Calculated properties

compound	symmetry	system	method	remark	result	experiment
tetragonal barium tungsten oxide	-	uniaxially strained by -3.6% along [001], zero transverse strain	HSE06	-	theoretical minimum direct energy gap 6.350 eV; E_strain 6.706 meV atom⁻¹; uniaxial stress (+ tensile, − compressive) -3.207 GPa	-
Na₅Co₂S₄Br	I4mm	-	LDA	-	net spin moment 0.00 μB/atom	-
Ca₂Pd₆B	Fm3̄m	-	PBEsol	-	crystallographic density Dx 8.667 g/cm3; average nearest-neighbour interatomic distance 2.289 Å; lattice parameter along the a axis 8.238 Å; ⟨d⟩ from the Ca site to its 12 NNs 2.913 Å	-
Ru₃Co₂Al₅	R3̄m	-	LDA	-	V/N 12.2 A^3/atom	-
magnesium metagermanate ilmenite	-	uniaxial [0001] strain of -1%	HSE06	-	V/N 9.6 A^3/atom	unstrained MgGeO3 (R-3): volume = 9.67 Å³/atom (diffraction)
YAl₅As₅Se	P1	-	HSE06	-	V/N 19.4 A^3/atom	-
MgZn2S3	P-3m1	-	HSE06	-	theoretical minimum direct energy gap 1.546 eV	-
cobalt digermanide	Cmce	-	vdW-DF2	-	density of states within about 0.4 eV of the Fermi energy 0.466 states/eV per atom	-
theta-Al₂Cu	-	-	EAM (force field)	-	V/N 14.7 A^3/atom	volume = 14.96 Å³/atom (diffraction)
HfMo2	Fd-3m	-	AM05	doubtful: the average over energy may be far from the value at the Fermi level itself, and can even change the other way	density of states within about 0.2 eV of the Fermi energy 0.524 states/eV per atom	-
HfFeIr₂Co₂Ga₂	P4̄m2	-	PET-OMat-S (machine-learned potential)	doubtful: it relaxed to a cell whose proportions differ from the given one's by over 8%	arithmetic mean of the Voigt and Reuss shear moduli 48.29 GPa; VRH-averaged elastic modulus E 134.0 GPa; elastic tensor component C11 290.1 GPa; elastic tensor component C12 103.3 GPa; elastic tensor component C13 196.6 GPa; elastic tensor component C33 225.8 GPa	-
Pd₄Cu₃Ge	I4/mmm	(001) plane strained biaxially by +2.4%, remaining dimensions unchanged	PBEsol	-	density of states within about 0.2 eV of the Fermi energy 0.338 states/eV per atom; E_strain 16.93 meV atom⁻¹; average in-plane normal stress (+ tensile, − compressive) 8.130 GPa	-
Ir3Pt4Cu	P4/mmm	on the lattice of Co3Pt4Cu	HSE03	-	density of states within about 0.2 eV of the Fermi energy 0.879 states/eV per atom	-
Ga3AlNP3	Amm2	-	SevenNet-0 (machine-learned potential)	-	V/N 18.3 A^3/atom	-
Mo₂Co₃Ni₃	P6̄m2	-	r2SCAN-L	-	density of states within about 0.2 eV of the Fermi energy 0.961 states/eV per atom	-
ordered InAs₀.₈₇₅Sb₀.₁₂₅	P4̄m2	+2.4% isotropic strain within the (001) plane	r2SCAN	-	lattice parameter along the a axis 8.938 Å; c lattice constant 5.987 Å; crystallographic density Dx 5.432 g/cm3; average nearest-neighbour interatomic distance 2.673 Å; minimum first-shell distance around As 2.659 Å; maximum first-shell bond length around arsenic 2.692 Å	-